{"formula": "AgAuPtTi", "sg": "I4̄m2", "xc": "PET-MAD-S 1.6 (machine-learned potential)", "mean atomic volume [Å³ per atom]": 16.1}
{"formula": "RhNi₅Sc₂B₄", "sg": "Cmmm", "xc": "r2SCAN", "mean atomic volume [Å³ per atom]": 10.7}
{"formula": "Pb2Be2SSe3", "sg": "P3m1", "xc": "PET-OMAD-S (machine-learned potential)", "mean atomic volume [Å³ per atom]": 24.2}
{"formula": "Si₃Ge₇", "sg": "R3m", "xc": "LDA", "mean atomic volume [Å³ per atom]": 21.1}
{"formula": "GaIn₃Al₄", "sg": "P4/mmm", "xc": "PET-OMat-S (machine-learned potential)", "remark": "doubtful: it relaxed to a cell whose proportions differ from the given one's by over 8%", "mean atomic volume [Å³ per atom]": 20.9}
{"formula": "GaBa", "sg": "Imma", "xc": "PBEsol", "mean atomic volume [Å³ per atom]": 29.8}
{"formula": "SrPtGa3", "sg": "I4mm", "case": "at 5 GPa", "xc": "r2SCAN", "mean atomic volume [Å³ per atom]": 19.3}
{"formula": "Hg₃CdTe₄", "sg": "P4̄3m", "xc": "PET-OMat-S (machine-learned potential)", "mean atomic volume [Å³ per atom]": 36.9}
{"formula": "ZnSiAs2", "sg": "R3m", "xc": "PET-OMat-S (machine-learned potential)", "mean atomic volume [Å³ per atom]": 22.6}
{"formula": "wulfenite (lead(II) molybdate)", "lab value": "volume = 14.90 Å³/atom (diffraction)", "xc": "LDA", "mean atomic volume [Å³ per atom]": 14.1}
{"formula": "SiGe", "sg": "I2₁2₁2₁", "xc": "GFN1-xTB (tight binding)", "mean atomic volume [Å³ per atom]": 23.1}
{"formula": "calcium peroxide", "sg": "Cmcm", "case": "(001) plane strained biaxially by +3%", "xc": "PBEsol", "mean atomic volume [Å³ per atom]": 14.6}
{"formula": "Ni₂ZrMg", "sg": "Immm", "xc": "PBEsol", "mean atomic volume [Å³ per atom]": 14.7}
{"formula": "Al₂GaB₂N₅", "sg": "Imm2", "case": "under 2 GPa", "xc": "PBEsol", "mean atomic volume [Å³ per atom]": 8.5}
{"formula": "Al₃GaN₂As₂", "sg": "Cmm2", "xc": "PET-OMAD-S (machine-learned potential)", "mean atomic volume [Å³ per atom]": 15.9}
{"formula": "AlIr₃V₂", "sg": "P4/mmm", "xc": "r2SCAN", "mean atomic volume [Å³ per atom]": 13.6}